Compound	Symmetry	Case	Method	Remark	Result	lab value
SrAl2Si2	P-3m1	-	PET-OMAD-S (machine-learned potential)	-	mean atomic volume 22.1 Å³/atom	-
BeTe	F-43m	+0.5% uniaxial strain along [111]	HSE06	-	calculated E_gap 2.61 eV	unstrained BeTe (F-43m): band gap 2.8 eV (indirect)
ZrGa2-type TiAl2	-	-	PBEsol	-	E_f -0.44 eV atom⁻¹	-
RuNbN2	P-6m2	-	r2SCAN	without LO-TO splitting	highest optical phonon frequency at Γ 539 1/cm	-
wurtzite ZnTe	P63mc	(0001) in-plane biaxial strain of -3.6%	PET-MAD-S 1.6 (machine-learned potential)	-	strain energy per atom 25.30 meV per atom; mean in-plane stress σ_∥ (positive = tensile) -4.159 GPa	-
ordered Mg0.25Zn0.75Se	P-43m	-	PET-OMAD-S (machine-learned potential)	-	aggregate shear-wave velocity V_S 2.215 km/s; elastic Debye temperature θ_D 258.6 K	-
AlBP2	R3m	-	PET-MAD-S 1.6 (machine-learned potential)	-	mean atomic volume 15.9 Å³/atom	-
shandite-type Ni3Sn2S2	R-3m	+2.4% uniaxial strain along [0001]	PBEsol	-	bulk resistivity at room temperature 49.3 uOhm cm	unstrained Ni3Sn2S2 (R-3m): resistivity 40 μΩ cm (polycrystal, 98% dense, 300 K, Linseis LSR3-800)
YAlN2	P3m1	-	rSCAN	doubtful: it includes the strain energy of another functional's geometry	E_f -1.42 eV atom⁻¹	-
B1 BaTe	-	+0.75% uniaxial deformation along [001]	r2SCAN	-	strain energy per atom 0.429 meV per atom; stress along the uniaxial loading direction (positive for tension) 0.511 GPa	-
zinc-blende ZnSe	F-43m	-	PBEsol	-	bulk elastic modulus 65 GPa	bulk modulus 62 GPa (zincblende, ultrasonic)
antifluorite Na2Se	-	(110) in-plane biaxial strain of +1%	PBEsol	-	G_VRH 14.96 GPa; modulus of elasticity (Hill average) 37.09 GPa; strain energy per atom 0.793 meV per atom; mean in-plane stress σ_∥ (positive = tensile) 0.491 GPa; Hill-averaged Poisson ratio 0.240	-
antifluorite Li2O	-	-	PBEsol	doubtful	mean phonon thermal conductivity κ_ph at a temperature of 300 K 21.25 W/mK; average lattice thermal conductivity of the isotopically pure crystal at 300 K 21.97 W/mK	-
Ir2Sb	Fm-3m	-	MACE-MPA-0 (machine-learned potential)	-	G_VRH 55.16 GPa; modulus of elasticity (Hill average) 150.2 GPa; c11 238.6 GPa; c12 152.0 GPa; c44 64.84 GPa; Hill-averaged Poisson ratio 0.362	-
HfNb3B8	P6/mmm	-	PET-OMAD-S (machine-learned potential)	-	bulk elastic modulus 255 GPa	-
TiTaGe2	P4/mmm	-	r2SCAN	-	ρ_0 × λ (∥ c) 9.613 10⁻¹⁶ Ω m²	-
In3BP4	P-43m	-	PBE	-	E_f -0.07 eV atom⁻¹	-
YOs2Si2	I4/mmm	-	PBE	-	density of states N(E) averaged over approximately E_F ± 0.2 eV 0.589 states/eV per atom	-
B2 CoAl	-	ε = +2.25% along [110], all other strain components zero	EAM (force field)	-	strain energy per atom 5.316 meV per atom; stress along the uniaxial loading direction (positive for tension) 6.842 GPa	-
ordered Sc0.5In0.5N	R3m	-	HSE06	-	calculated smallest valence-to-conduction band gap at the same k-point 2.365 eV	-
CuRu3	P4/mmm	-	PBE	-	lowest q = 0 optical phonon frequency ν_opt (minus sign if imaginary) 135.5 1/cm	-
anti-CdCl2-type Cs2O	-	at 4.5 GPa	LDA	-	hole conductivity effective mass (directional harmonic mean) 0.971 m₀	-
GaBAs2	R3m	(0001) in-plane biaxial strain of -0.75%	PBEsol	-	aggregate shear-wave velocity V_S 3.504 km/s; elastic Debye temperature θ_D 442.6 K	-
InAl2PAs2	I-4m2	biaxially strained by +1.5% in the (001) plane, cell otherwise fixed	B3LYP	-	calculated smallest valence-to-conduction band gap at the same k-point 2.307 eV	-